Computed values

1. TlFeInO3 in Pnma: PBE+U net magnetic moment μ 0.00 μB per atom
2. Bi1 Se4 V1 in P6̄m2, no. 187: AM05 net magnetic moment μ 0.14 μB per atom
3. LaCo2As2 in I4/mmm: MS2 net magnetic moment μ 0.34 μB per atom; vs experiment: saturation moment per atom = 0.2 μB (single crystal, 2 K, magnetization against field)
4. Co1 Pd1 Ru2 in P4/mmm, no. 123, in the Fe₂CoPd lattice: PW91 (remark: doubtful) net magnetic moment μ 0.42 μB per atom
5. LiNbO3-type MnSnO₃: LDA (remark: not the ground state) net magnetic moment μ 0.99 μB per atom
6. CoZnVO4 in P4122: PBE+U net magnetic moment μ 0.00 μB per atom
7. LiVS2 in P-3m1: HSE06 (remark: not the ground state) net magnetic moment μ 0.50 μB per atom
8. Gd1 P12 Re4 in Im3̄, no. 204: PBE+U net magnetic moment μ 0.40 μB per atom
9. In1 Mn2 Ni4 Sb1 in R3̄m, no. 166, +1% biaxial strain parallel to (0001), zero out-of-plane strain: PBE net magnetic moment μ 1.05 μB per atom
10. CoSi2 in P-3m1, on the lattice of CoGe2: PBEsol net magnetic moment μ 0.00 μB per atom
11. ZrV2SSe5 in P3m1, on the lattice of ZrSn2SSe5: PBE+D3(BJ) net magnetic moment μ 0.26 μB per atom
12. O4 Ta1 Ti1 in Pnc2, no. 30: PBE net magnetic moment μ 0.17 μB per atom
13. Cr1 Cu2 Li1 O3 in P4₂/mnm, no. 136: PBE+U net magnetic moment μ 0.43 μB per atom
14. siderite (FeCO₃), (0001) biaxial strain, ε = -1.6%: LAK net magnetic moment μ 0.80 μB per atom
15. Co1 Ru1 in R3̄m, no. 166: vdW-DF (remark: not the ground state) net magnetic moment μ 0.44 μB per atom
16. Co2 Ni1 Si2 V1 in Pmc2₁, no. 26, +2.4% biaxial strain parallel to (001), zero out-of-plane strain: PBE net magnetic moment μ 0.36 μB per atom